cotunnite-type calcium hydride, (010) biaxial strain, ε = -0.8% by PBE+D3(BJ) -> average volume per atom 11.2 Å^3/atom [measured: unstrained CaH2 (Pnma): volume = 11.98 Å³/atom (diffraction)]
α-BiB3O6 [C2], +2.25% biaxial strain in the (100) plane by PET-MAD-S 1.6 (machine-learned potential) (remark: doubtful: it relaxed to a cell whose proportions differ from the given one's by over 8%) -> average volume per atom 11.7 Å^3/atom [measured: unstrained BiB3O6 (C2): volume = 11.13 Å³/atom (diffraction)]
HfSnSe4 [P-4m2] by DFT-PBE -> average volume per atom 25.9 Å^3/atom
Pb3HfTi2O9 [Cmmm], pressurized to 8 GPa by PET-MAD-S 1.6 (machine-learned potential) -> average volume per atom 12.3 Å^3/atom
Zn4SnSiO8 [P2/m] by MACE-MPA-0 (machine-learned potential) -> average volume per atom 10.7 Å^3/atom
NaGaSeTe [P4/mmm] by PET-OMAD-S (machine-learned potential) -> average volume per atom 23.6 Å^3/atom
dhcp Pd [P63/mmc], started as P63/mmc by EAM (force field) -> average volume per atom 14.7 Å^3/atom [measured: Pd (Fm-3m): volume = 14.75 Å³/atom (diffraction)]
BiSbSeTe2 [R3m], at 3 GPa by PBE+D3 -> average volume per atom 29.9 Å^3/atom
B4N3P [Imm2] by PBE+D3(BJ) -> average volume per atom 10.4 Å^3/atom
Cu2AlGaO4 [P-3m1], (0001) biaxial strain, ε = -3% by TPSS -> average volume per atom 10.1 Å^3/atom
Fe2CoPd2Ni3 [C2/m], (010) biaxial strain, ε = +1.6% by EAM (force field) -> average volume per atom 12.6 Å^3/atom
Co2CTe [Pmn21] by PET-OMat-S (machine-learned potential) -> average volume per atom 13.5 Å^3/atom
Cr2MnAs [I-4] by DFT-PBE -> average volume per atom 12.9 Å^3/atom
InBPSb [R3m] by DFT-PBE -> average volume per atom 22.3 Å^3/atom
MgCd2ZnO4 [P3m1], -1.2% biaxial strain in the (10-10) plane by DFT-PBEsol -> average volume per atom 13.8 Å^3/atom
tetragonal BaC2 [I4/mmm] by DFT-PBEsol -> average volume per atom 22.4 Å^3/atom
SnSi4C5 [P3m1], at 3 GPa by DFT-PBE -> average volume per atom 11.4 Å^3/atom
SnSi2Ge3 [Imm2], (001) biaxial strain, ε = +2.4% by GFN1-xTB (tight binding) -> average volume per atom 24.9 Å^3/atom
boron nitride (BN) [Fmm2], (010) biaxial strain, ε = -1.2% by optB88-vdW -> average volume per atom 8.6 Å^3/atom [measured: unstrained BN (F-43m): volume = 5.91 Å³/atom (diffraction)]
Ti2PdAu [Pmm2] by LAK -> average volume per atom 16.7 Å^3/atom
HfSiC2 [P3m1] by DFT-PBEsol -> average volume per atom 13.0 Å^3/atom
Zr2TiSSe5 [Cm] by PBE+D3(BJ) -> average volume per atom 22.7 Å^3/atom
CrTaO4 [Cmmm] by DFT-PBE -> average volume per atom 11.1 Å^3/atom
Ge3Si [P-4m2], -1% uniaxial strain along [001] by DFT-PBE -> average volume per atom 22.7 Å^3/atom